Task: estimate the rev-vdW-DF2 result for V3O4 (Fd-3m, cubic) (under biaxial strain of +2.4% in the (001) plane).
Answer: magnetic moment 0.94 Bohr magnetons per atom

Task: estimate the DFT-PBE result for LiRuIn2 (Fm-3m, cubic) (under biaxial strain of +1.5% in the (110) plane).
Answer: cell volume per atom 18.0 Å³/atom
Experiment gives unstrained LiRuIn2 (Fm-3m) a volume of 16.69 Å³/atom (diffraction).

Task: estimate the MACE-MPA-0 (machine-learned potential) result for FeB-type YNi (under biaxial strain of -1.6% in the (001) plane).
Answer: E(ε) − E(0) 3.345 meV atom⁻¹ and avg. in-plane stress (+ = tension) -1.686 GPa

Task: estimate the DFT-r2SCAN result for CO2 (P6222) (at 9 GPa).
Answer: dilatation ΔV/V -3.189 %

Q: What does PW91 give for In2PAs (P3m1, trigonal)?
A: The calculated E_gap is 0.00 eV.

Task: estimate the DFT-PBEsol result for a sheet of TaWSe4 (+4.8% uniaxial strain along a shortest lattice vector).
Answer: N(E) within ~0.2 eV of E_F 0.470 states/eV per atom

Q: What does PBE+U give for NaPtFeO3 (Fddd)?
A: The heat of formation is -1.10 eV per atom.

Q: What does PET-OMat-S+D3(BJ) (machine-learned potential) give for YTaO4 (P21) (+1.6% biaxial strain in the (001) plane)?
A: The E(ε) − E(0) is 6.609 meV atom⁻¹ and the avg. in-plane stress (+ = tension) is 5.447 GPa.

Task: estimate the rSCAN result for HfNb2N3 (I4/mmm, tetragonal).
Answer: N(E) within ~0.2 eV of E_F 0.341 states/eV per atom

Task: estimate the DFT-PBEsol result for Ga3AlN2P2 (Cmm2) (+3.6% biaxial strain in the (001) plane).
Answer: E(ε) − E(0) 20.23 meV atom⁻¹ and avg. in-plane stress (+ = tension) 5.757 GPa

Task: estimate the MACE-MPA-0 (machine-learned potential) result for RuIrO4 (Cmmm, orthorhombic) (under biaxial strain of -2.25% in the (100) plane).
Answer: E(ε) − E(0) 19.08 meV atom⁻¹ and avg. in-plane stress (+ = tension) -12.98 GPa

Q: What does DFT-PBEsol give for an ultrathin sheet of GeSe (biaxially strained in plane by +1.5%) (remark: without LO-TO splitting)?
A: The highest phonon wavenumber at q = 0 (without LO–TO splitting) is 242 cm-1.